Cs2H2SSe [Pm, no. 6] by GW (G0W0 from r2SCAN) -> calculated bandgap 5.24 eV
CN3Ti3V [P4mm, no. 99] by optB88-vdW -> average DOS within approximately ±0.2 eV of the Fermi level 0.520 states/eV per atom
BeMn2O3 [Imm2, no. 44] by r²SCAN (remark: not the ground state) -> CBM effective mass 0.27 m_e
trigonal BaSi2, at a pressure of 2 GPa by r2SCAN+D3(BJ) -> average DOS within approximately ±0.2 eV of the Fermi level 0.326 states/eV per atom
Ge2Ru3Sc3Si [P-62m, no. 189] by MACE-MPA-0 (machine-learned potential) -> Voigt–Reuss–Hill shear modulus 75.63 GPa, VRH-averaged elastic modulus E 194.6 GPa, elastic constant C11 271.7 GPa, elastic constant C12 112.3 GPa, elastic constant C13 113.6 GPa, elastic constant C33 176.8 GPa
Au3SiSr2 [Pmm2, no. 25] by HSE -> calculated bandgap 0.00 eV
Cs4KH5 [R-3m] by r²SCAN -> cell volume per atom 30.3 Å^3/atom
AuCu2Hg5 [I4/mmm, no. 139] by MACE-MPA-0 (machine-learned potential) -> cell volume per atom 19.6 Å^3/atom
GeNiPtSi [Pmm2, no. 25], at a pressure of 2.5 GPa by HSE -> cell volume per atom 13.5 Å^3/atom
SSe3Sn5Te [R3m, no. 160] by HSE -> formation energy from the elements -0.36 eV atom⁻¹
HfS8SnV2 [P2/m, no. 10] by rVV10 -> formation energy from the elements -0.96 eV atom⁻¹
CaCd2O4Zn [Imma, no. 74] by r2SCAN+rVV10 -> formation energy from the elements -1.83 eV atom⁻¹
Rb2PbSe2O8 [R-3m] by WC -> CBM effective mass 0.59 m_e
AlGaIn3Sb5 [R3m, no. 160] by PET-OMAD-S (machine-learned potential) -> Voigt–Reuss–Hill shear modulus 21.90 GPa, VRH-averaged elastic modulus E 56.39 GPa, elastic constant C11 76.45 GPa, elastic constant C12 27.82 GPa, elastic constant C13 26.78 GPa, elastic constant C33 82.73 GPa
H2IK [Pmmn, no. 59] by PBEsol+D3(BJ) -> calculated bandgap 4.28 eV
AgCuMo3Ti3 [R3, no. 146] by HSE -> average DOS within approximately ±0.2 eV of the Fermi level 0.775 states/eV per atom
InAl2P2N [Imm2] by MN15-L -> CBM effective mass 0.21 m_e
Hg7Se4Te3 [R3m, no. 160], in the Pb7Se4Te3 lattice by r²SCAN -> average DOS within approximately ±0.4 eV of the Fermi level 0.089 states/eV per atom
AlN3Sc2 [Immm, no. 71], at a pressure of 2 GPa by SCAN0 -> calculated minimum direct band gap 3.868 eV
Sr2LaNbO6 [C2/m], on the lattice of Ba2LaNbO6 by r²SCAN -> average nearest-neighbor distance 2.183 angstrom, average nearest-neighbor distance at the 5-coordinate Sr site 2.642 angstrom
AsGa2In2N3 [Pmm2, no. 25], under biaxial strain of +1.2% in the (010) plane by HSE -> average DOS within approximately ±0.2 eV of the Fermi level 0.079 states/eV per atom, E_strain 3.231 meV atom⁻¹, direction-averaged in-plane stress σip (positive for tension) 2.731 GPa
BiIrZr [F-43m, no. 216], in the ZrIrSb lattice by DD-RSH-CAM -> calculated minimum direct band gap 1.401 eV
AgAlO2 [Pna21], -2.4% biaxial strain in the (001) plane by HSE -> calculated minimum direct band gap 2.625 eV
Mo3O12W [P4, no. 75] by B3PW91 -> calculated bandgap 1.66 eV
orthorhombic O3PbSr by GGA-PBEsol -> formation energy from the elements -1.81 eV atom⁻¹; vs experiment: formation enthalpy = -949.4 kJ/mol (powder, 298.15 K, isoperibol solution calorimetry in 6M HCl)
Al2NiRh [Cm, no. 8] by MACE-MPA-0 (machine-learned potential) -> lowest q = 0 optical phonon frequency ν_opt (minus sign if imaginary) 127.5 cm-1
Al3AsSb2 [P3m1], -0.8% biaxial strain in the (0001) plane by PET-MAD-S 1.6 (machine-learned potential) -> average lattice thermal conductivity at 300 K 32.55 W/m-K, κL perpendicular to c at 300 K 34.89 W/m-K, lattice contribution to the c-axis thermal conductivity at 300 K 27.88 W/m-K, isotopically pure lattice thermal conductivity κ_pure at 300 K, averaged over x, y and z 33.09 W/m-K
AlB2GaP4 [Cm, no. 8] by r²SCAN -> hole conductivity effective mass (directional harmonic mean) 0.290 m_e
AsGa4P2Sb [I-4, no. 82] by r²SCAN -> CBM effective mass 0.10 m_e
RuNiGaSi [Pmmm] by r2SCAN+rVV10 -> average DOS within approximately ±0.2 eV of the Fermi level 0.496 states/eV per atom, average band velocity magnitude at EF 4.251 10⁵ m/s
O3Te [R-3c, no. 167], +3% axial strain in the [0001] direction by MACE-MPA-0 (machine-learned potential) -> E_strain 5.544 meV atom⁻¹, uniaxial tensile stress (negative in compression) 5.003 GPa
Rb2CuAgZn2Se4 [C2/m], -1.6% uniaxial strain along [100] by r²SCAN -> calculated minimum direct band gap 2.136 eV